Task: estimate the r2SCAN+rVV10 result for tetragonal BaMgSnS<sub>4</sub> in I-4.
Answer: computed electronic band gap 3.10 eV

Q: What does r2SCAN meta-GGA give for monoclinic KCrBr<sub>3</sub> in C2/c?
A: The average volume per atom is 30.5 A^3/atom.

Q: What does r2SCAN meta-GGA give for hexagonal MoFeAl<sub>4</sub> in P6<sub>4</sub>22?
A: The crystal density is 4.98 g/cm³, the energy relative to competing phases is 151 meV per atom, the cohesive energy (E<sub>coh</sub>) is 4.28 eV/atom and the DOS(E<sub>F</sub>) is 0.51 per eV per atom.

Q: What does r2SCAN+rVV10 give for tetragonal KNi<sub>2</sub>P<sub>2</sub> in I4/mmm?
A: The crystal density is 4.02 g/cm³, the energy relative to competing phases is 27 meV per atom, the cohesive energy (E<sub>coh</sub>) is 4.12 eV/atom and the DOS(E<sub>F</sub>) is 0.47 per eV per atom.

Task: estimate the r2SCAN meta-GGA result for cubic GdAu<sub>4</sub>In in F-43m.
Answer: crystal density 14.41 g/cm³, energy relative to competing phases 109 meV per atom, cohesive energy (E<sub>coh</sub>) 3.81 eV/atom and DOS(E<sub>F</sub>) 0.12 per eV per atom

Task: estimate the r2SCAN+rVV10 result for orthorhombic Ba<sub>2</sub>BiInS<sub>5</sub> in Cmc2<sub>1</sub>.
Answer: average volume per atom 27.2 A^3/atom
As measured, it has a volume of 27.36 Å³/atom (293 K, diffraction).

Q: What does r2SCAN+rVV10 give for cubic YOCl in P2<sub>1</sub>3?
A: The net spin moment is 0.00 μB per atom.

Q: What does HSE06+D3 give for orthorhombic NiS<sub>2</sub> in Pnnm?
A: The ΔE<sub>f</sub> is -0.67 eV/atom.
In experiments on NiS2 (cubic, Pa-3), the formation enthalpy is -131.38 kJ/mol (298.15 K).